compound & space group & case & lab value & method & remark & result \\
\hline
TaVH & Cm & - & - & PBEsol & - & lowest optical phonon at the zone centre (negative if imaginary) 185.3 cm⁻¹ \\
BiSbTe3 & C2/m & sheet, 2 layers & - & LDA & - & electron affinity 4.41 eV \\
(001)-oriented TiMo$_{2}$Si$_{6}$ surface & C222, #21 & 19.5 Å slab & - & PBE & - & work function 4.30 eV \\
MoS$_{2}$ & - & two-dimensional structure & - & PBEsol & - & ionization energy 5.96 eV \\
tetragonal scheelite BiVO4 & I41/a & Pb substituting for Bi, 1 in 4 & - & PBEsol & - & lattice constant a 5.111 Å; lattice constant c 11.57 Å; mean distance from the doped site to its 8 nearest neighbours 2.466 Å; change in volume per atom -0.030 % \\
Ag$_{3}$CuNi$_{2}$Sn$_{2}$ & Amm2, #38 & neutral Ni antisite on the Cu site (Ni$_{Cu}$), 32 atoms per supercell, pure elements as reference & - & PBEsol & - & formation energy -0.11 eV \\
LiSiTaO5 & C2/c & - & LiSiTaO5 (P21/c): volume 11.91 Å³/atom (diffraction) & PBEsol & - & volume 12.0 Å³/atom \\
(100)-oriented polar orthorhombic ZrO$_{2}$ surface & - & 8.0 Å slab & ZrO2 (phase not stated): mean surface energy 0.6 J/m² & MACE-MPA-0 (machine-learned potential) & doubtful: the cells may differ in a second way, such as a distortion that only some of them made, so their differences needn't come from the stated change & surface energy 1.01 J/m2 \\
Al$_{2}$PSb & P$\bar{4}$m2, #115 & neutral Al antisite on the Sb site (Al$_{Sb}$), calculated in a cell of 32 atoms & - & PBE & - & mean outward shift of the defect site's first shell of neighbours -0.060 Å; largest shift of a host atom 0.182 Å \\
zinc-blende CdTe & F-43m & (110) surface, 9.4 Å film & - & MACE-MPA-0 (machine-learned potential) & - & surface energy 0.16 J/m2 \\
(001)-oriented TiGeSi surface & C2/c, #15 & 8.6 Å slab & - & PBEsol & - & density of states within about 0.2 eV of the Fermi level 0.809 states/eV per atom \\
(110)-oriented Ag surface & - & 10.0 Å slab & - & PBE & - & density of states at the Fermi level 0.263 states/eV per atom \\
(11$\bar{2}$0)-oriented HfNiSi$_{4}$ surface & R$\bar{3}$m, #166 & 3.7 Å slab & - & PBEsol & - & mean distance to the nearest neighbour 2.322 Å; distance between the film's outermost nuclei 2.058 Å; shortest distance between two atoms 2.240 Å \\
Janus PtSSe & P3m1 & - & - & PBE & doubtful & density of states within about 0.2 eV of the Fermi level 0.160 states/eV per atom \\
MoRu$_{2}$Al & Fm$\bar{3}$m, #225 & substitutional Ga on the Al site (Ga$_{Al}$), 1 in every 8 substituted & - & PBE & - & substitution energy 0.71 eV \\
W$_{3}$MoSe$_{8}$ & P$\bar{6}$m2, #187 & neutral vacant W site (Va$_{W}$) (site 2 of 2), calculated in a cell of 36 atoms & - & r2SCAN+D3(BJ) & - & largest spin moment on one atom 0.000 μB \\
marcasite-type RuAs$_{2}$ & - & substitutional Sn on the As site (Sn$_{As}$), 1 in every 16 substituted & undoped RuAs2 (Pnnm): band gap 0.69 eV (powder, temperature-dependent resistivity) & r2SCAN+rVV10 & doubtful & theoretical widest gap near the Fermi level 0.246 eV \\
Ge$_{3}$Si$_{7}$ & Cm, #8 & substitutional Al on the Ge site (Al$_{Ge}$) (site 2 of 2), 1 in every 9 substituted & Si0.70Ge0.30 (alloy, amorphous): optical gap 1.5 eV (film, hydrogenated (a-Si1-xGex:H)) & PBE & - & theoretical widest gap near the Fermi level 0.454 eV; theoretical gap between filled and empty levels 0.000 eV \\
Li$_{2}$ClF & P4/mmm, #123 & - & - & PBE & - & volume 13.2 Å³/atom \\
W4MoS10 & Cm & - & - & HSE06 & - & theoretical widest gap near the Fermi level 1.502 eV; theoretical gap between filled and empty levels 1.502 eV \\
In$_{8}$P$_{3}$As$_{5}$ & Pm, #6 & neutral vacant As site (Va$_{As}$) (site 2 of 5), 32 atoms per supercell, pure elements as reference & - & PBEsol & - & formation energy 2.28 eV \\
ScSiGeNbTe$_{8}$ & Cm, #8 & - & - & PET-OMAD-S (machine-learned potential) & - & formation energy -0.38 eV/atom \\
Ge & P43212 & - & volume 20.45 Å³/atom (diffraction) & PBEsol & - & volume 20.4 Å³/atom \\
Zn$_{2}$SSe & P3m1, #156 & substitutional Li on the Zn site (Li$_{Zn}$) (next to 3 S and 1 Se), 1 in every 18 substituted & - & PBE+D3(BJ) & - & theoretical widest gap near the Fermi level 1.743 eV; theoretical gap between filled and empty levels 0.000 eV \\
(001)-oriented InScO$_{3}$ surface & C2/m, #12 & 6.6 Å slab & - & PBE & - & ionization energy 6.53 eV \\
Al$_{8}$P$_{3}$As$_{5}$ & R3m, #160 & neutral vacant Al site (Va$_{Al}$) (site 3 of 8), calculated in a cell of 48 atoms & - & PBE+D3(BJ) & doubtful: the moment doesn't fit the electron count, so bands are partly filled on this k-mesh & theoretical widest gap near the Fermi level 0.885 eV; theoretical gap between filled and empty levels 0.000 eV \\
dhcp La & P63/mmc & (0001) surface, 6.1 Å film & - & PBE & - & surface energy 0.67 J/m2 \\
Fe$_{2}$Ni & C2/m, #12 & - & - & PBEsol & - & volume 10.9 Å³/atom \\
WO3 & Pm-3m & neutral O vacancy, 32-atom cell & - & PBEsol & - & mean outward shift of the defect site's first shell of neighbours 0.106 Å; largest shift of a host atom 0.106 Å \\
(101)-oriented SrFe$_{2}$As$_{2}$ surface & I4/mmm, #139 & 3.8 Å slab & - & LDA & doubtful: it includes the strain energy of another functional's geometry & surface energy 1.47 J/m2 \\
PbSnO2 & P4/nmm & sheet, 1 layer & - & r2SCAN+rVV10 & doubtful & ionization energy 5.99 eV \\
GaAl2P2As & Imm2 & (010) surface, 9.8 Å film & - & PBEsol & - & electron affinity 4.67 eV \\